Computed values

compound	space group	method	remark	result	measured
SrSnHf2O6	P4/mmm	SevenNet-l3i5 (machine-learned potential)	-	C44 58.24 GPa; isotropic Poisson ratio (VRH) 0.291; longitudinal sound speed in the polycrystalline material 5.927 km s⁻¹; transverse sound velocity v_t of the polycrystalline aggregate 3.220 km s⁻¹; elastic-constant Debye temperature T_D 441.6 K	-
chalcopyrite GaAgS2	I-42d, No. 122	PET-OMat-S (machine-learned potential)	-	C44 26.15 GPa; isotropic Poisson ratio (VRH) 0.349; longitudinal sound speed in the polycrystalline material 4.386 km s⁻¹; transverse sound velocity v_t of the polycrystalline aggregate 2.111 km s⁻¹; elastic-constant Debye temperature T_D 251.7 K	C44 24.1 GPa (chalcopyrite, Brillouin scattering), Poisson's ratio 0.37, Debye temperature 255 K (single crystal)
face-centered cubic Au	-	GGA-PBEsol	-	C44 42.12 GPa	C44 42.3 GPa (single crystal, 298 K)
hexagonal InN	-	PW91	doubtful	C44 47.37 GPa; isotropic Poisson ratio (VRH) 0.312; calculated Vickers hardness (empirical relation) 8.114 GPa; longitudinal sound speed in the polycrystalline material 5.416 km s⁻¹; transverse sound velocity v_t of the polycrystalline aggregate 2.829 km s⁻¹; elastic-constant Debye temperature T_D 374.5 K	nanoindentation hardness 8.8 GPa (295 K, nanoindentation on the basal faces), Debye temperature 660 K (wurtzite, calorimetric, calorimetry); InN (P63mc): C44 55 GPa (film, grazing-incidence inelastic x-ray scattering)